How well do first-principles methods describe Li2MnP2O7 (P21/c)?

Volume: calculated: r2SCAN+U 11.07 Å³/atom | measured: 11.08 Å³/atom (295 K, diffraction)